DFT results

| Crystal | Symmetry | System | experiment | Functional | Remark | Result |
|---|---|---|---|---|---|---|
| Mn3Ge | Pm-3m | +4.5% shear strain between [001] and [110] | unstrained Mn3Ge (D0_22, I4/mmm): saturation moment per atom 0.23 μB (298 K, composition Mn3.4Ge) | WC | - | magnetic moment 1.2 μB per atom |
| ordered Cs0.5K0.5InF3 | R3 | +1.6% biaxial strain in the (10-10) plane | - | GGA-PBEsol | - | energy relative to the unstrained cell 0.822 meV/atom; mean in-plane stress, positive in tension 0.639 GPa |
| Au5Zn4Ge | P4/mmm | at 8 GPa | - | GGA-PBEsol | - | change in volume -5.098 % |
| Zr2RuGe2 | P4/mbm | +1% uniaxial strain along [110] | - | MACE-MPA-0 (machine-learned potential) | doubtful: it relaxed to a cell whose proportions differ from the given one's by over 8% | energy relative to the unstrained cell 0.993 meV/atom; uniaxial stress, positive in tension 1.807 GPa |
| Pb2AlNbO6 | Fm-3m | on the lattice of Ba2AlNbO6 | - | HSE | - | mean distance to the nearest neighbour 2.141 Å; mean distance from the Pb site to its 12 nearest neighbours 2.810 Å |
| CoRu2Au | P4/mmm | - | - | PET-OMat-S (machine-learned potential) | - | volume 14 Å³ per atom |
| ordered GaP0.6As0.4 | C2 | -2% biaxial strain in the (010) plane | unstrained GaP0.6As0.4 (alloy, F-43m): band gap 2.1 eV (300 K) | HSE06@PBE | - | theoretical band gap 1.9 eV |
| NaCuNiSe2 | Cm | - | - | r²SCAN | - | density of states within about 0.4 eV of the Fermi level 0.751 states/eV per atom |